{"formula": "CdCoO3", "sg": "P4/mmm, no. 123", "case": "P = 8 GPa", "xc": "PBE", "net magnetic moment [μB/atom]": 0.4}
{"formula": "L10 FePt", "case": "under biaxial strain of +1% in the (001) plane, other dimensions fixed", "xc": "PBE", "net magnetic moment [μB/atom]": 1.7, "experimental value": "unstrained FePt (P4/mmm): net moment = 1.7 μB/atom"}
{"formula": "Ba2CuS3", "sg": "P-6, no. 174", "case": "P = 3 GPa", "xc": "PBEsol", "net magnetic moment [μB/atom]": 0.0}
{"formula": "SrCr2Ga2O7", "sg": "C2/c, no. 15", "xc": "PBE+U", "net magnetic moment [μB/atom]": 0.5}
{"formula": "ordered W0.5Mo0.5Co3", "sg": "P-6m2, no. 187", "xc": "PBEsol", "net magnetic moment [μB/atom]": 0.1}
{"formula": "Co3Pt2Cu3", "sg": "P4mm, no. 99", "case": "[001]–[110] shear strain: +5.4%", "xc": "AM05", "net magnetic moment [μB/atom]": 0.8}
{"formula": "EuZnAs", "sg": "P213", "xc": "PBE+U", "net magnetic moment [μB/atom]": 2.5}
{"formula": "Li4Fe3NiO8", "sg": "R-3m, no. 166", "xc": "PBE+U", "net magnetic moment [μB/atom]": 1.0}
{"formula": "TaWCo4", "sg": "F-43m, no. 216", "case": "FM ordering", "xc": "PW91", "net magnetic moment [μB/atom]": 0.2}
{"formula": "MnNi2", "sg": "I4/mmm", "case": "on the lattice of VNi2", "xc": "PBE", "net magnetic moment [μB/atom]": 1.0}
{"formula": "VNF", "sg": "Cmmm, no. 65", "xc": "LDA+U", "remark": "not the ground state", "net magnetic moment [μB/atom]": 0.3}
{"formula": "Mn2BiBr", "sg": "P3m1", "xc": "LDA", "net magnetic moment [μB/atom]": 0.0}
{"formula": "FeNiCl4", "sg": "C2/m", "case": "+0.8% uniaxial strain along [010]", "xc": "rev-vdW-DF2", "net magnetic moment [μB/atom]": 1.0}
{"formula": "ScMn2AlAs", "sg": "I4mm, no. 107", "case": "FM ordering", "xc": "PBEsol", "net magnetic moment [μB/atom]": 0.8}
{"formula": "Na2MnSiO5", "sg": "P4/nmm, no. 129", "xc": "PBE+U", "net magnetic moment [μB/atom]": 0.0}
{"formula": "NiBr2", "sg": "R-3m", "case": "at 3 GPa", "xc": "LDA", "net magnetic moment [μB/atom]": 0.7}
{"formula": "MgCoO2", "sg": "Pmmm", "case": "on the lattice of CdCoO2", "xc": "MS2", "net magnetic moment [μB/atom]": 0.0}
{"formula": "YFe3", "sg": "R-3m", "case": "+2% biaxial strain in the (0001) plane", "xc": "vdW-DF-cx", "net magnetic moment [μB/atom]": 1.3, "experimental value": "unstrained YFe3 (R-3m): saturation moment per atom = 1.25 μB"}
{"formula": "face-centered cubic Co", "xc": "PW91", "net magnetic moment [μB/atom]": 1.6, "experimental value": "saturation moment per atom = 1.7 μB (fcc, bulk phase value)"}
{"formula": "Hf3VCN3", "sg": "Amm2, no. 38", "xc": "WC", "net magnetic moment [μB/atom]": 0.1}
{"formula": "Ti2NbVS8", "sg": "Pmmm, no. 47", "xc": "PBE", "net magnetic moment [μB/atom]": 0.1}
{"formula": "HfTi2VO8", "sg": "P2, no. 3", "case": "biaxially strained by +0.8% in the (010) plane", "xc": "WC", "net magnetic moment [μB/atom]": 0.1}
{"formula": "Y2LuMn3O9", "sg": "P63cm, no. 185", "xc": "PBE+U", "net magnetic moment [μB/atom]": 0.0}
{"formula": "fluorite PrO2", "sg": "Fm-3m", "xc": "r2SCAN", "net magnetic moment [μB/atom]": 0.3}
{"formula": "MnS", "sg": "I-4m2, no. 119", "xc": "HSE06", "net magnetic moment [μB/atom]": 0.0}
{"formula": "CdCr2Se4", "sg": "Fd-3m, no. 227", "case": "fixed CdCr2S4 cell", "xc": "PBEsol", "net magnetic moment [μB/atom]": 0.9, "experimental value": "unstrained CdCr2Se4 (spinel, Fd-3m): saturation moment per atom = 0.854 μB"}
{"formula": "TiNiIn", "sg": "Amm2, no. 38", "case": "fixed TiNiAl cell", "xc": "LDA", "net magnetic moment [μB/atom]": 0.1}
{"formula": "BaLa3Cr4O12", "sg": "Pm", "xc": "r2SCAN", "net magnetic moment [μB/atom]": 0.0}
{"formula": "FeCoB2", "sg": "Pmn21, no. 31", "case": "ε_[010] = -1.5%, uniaxial", "xc": "PBEsol", "net magnetic moment [μB/atom]": 0.3}
{"formula": "Co2FeTl", "sg": "Fm-3m, no. 225", "xc": "PBEsol", "net magnetic moment [μB/atom]": 1.3}
{"formula": "Pb2FeTaO6", "sg": "P4/mmm, no. 123", "xc": "PBEsol", "net magnetic moment [μB/atom]": 0.4}
{"formula": "Fe3Ni2", "sg": "Immm, no. 71", "xc": "PBE", "net magnetic moment [μB/atom]": 1.8, "experimental value": "Fe0.6Ni0.4 (alloy, Fm-3m): saturation moment per atom = 1.82 μB"}